Sc2In2GaN5 (R3m) by revPBE → CBM effective mass 0.38 m_e
ordered AlP0.5As0.5 (R3m, #160) by GGA-PBEsol → hole effective mass mh* harmonically averaged over directions 0.270 m_e
AgBiCl2S (Cmcm, #63) by SevenNet-l3i5+D3(BJ) (machine-learned potential) → mean atomic volume 23.5 Å3/atom [observed: volume = 24.02 Å³/atom (diffraction)]
wurtzite BeO (P6_3mc, #186), +1.2% equibiaxial strain in (0001) by GGA-PBE → lattice strain Δd/d0 of the (0001) planes -0.436 %
SbSe4V (P-6m2, #187), -1% equibiaxial strain in (0001) by LDA → D(E) averaged from about 0.2 eV below to about 0.2 eV above EF 0.459 states/eV per atom, spin polarisation in the vicinity of the Fermi level -27.07 %, largest local magnetic moment (spin contribution) 1.102 μ_B
SSeZr, freestanding sheet by HSE06 → computed minimum vertical band gap 2.045 eV
CoSiV (Pnma, #62) by GGA-PBE → D(E) averaged from about 0.4 eV below to about 0.4 eV above EF 0.789 states/eV per atom
Ga3V3N8 (P-6) by PET-OMAD-S (machine-learned potential) → lowest optical-branch frequency at the BZ center (negative for an imaginary mode) -37.92 1/cm
ordered AlSb0.5As0.5 (P3m1, #156) by GGA-PBE → θD from elastic constants 319.0 K
BaCa2S3 (P-3m1) by GLLB-SC → hole effective mass mh* harmonically averaged over directions 0.600 m_e
HfO6PbSrTi (I-4, #82), -1% equibiaxial strain in (100) by GGA-PBE → E_strained − E_unstrained 2.656 meV atom⁻¹, average in-plane stress (tensile positive) -3.314 GPa
Zn3SO2 (Cmc21), +1.5% biaxial strain in the (001) plane by GGA-PBE → longest Zn–X distance (X = first-shell neighbor) 2.041 angstrom, lattice strain Δd/d0 of the (001) planes -1.245 %
rock-salt SeY (Fm-3m, #225), -2% equibiaxial strain in (001) by GGA-PBE → lowest optical-branch frequency at the BZ center (negative for an imaginary mode) 190.6 1/cm
MgPdTe4 (P21/c), +1% biaxial strain in the (010) plane, other dimensions held by GGA-PBE → D(E) averaged from about 0.4 eV below to about 0.4 eV above EF 0.464 states/eV per atom, E_strained − E_unstrained 1.831 meV atom⁻¹, average in-plane stress (tensile positive) 0.972 GPa
Hf3O8Si (C2/m, #12), +1% equibiaxial strain in (010) by HSE06@PBE → computed bandgap 4.50 eV
NiSb3 (Im-3, #204), -1% equibiaxial strain in (110) by MACE-MPA-0 (machine-learned potential) → E_strained − E_unstrained 2.121 meV atom⁻¹, average in-plane stress (tensile positive) -1.396 GPa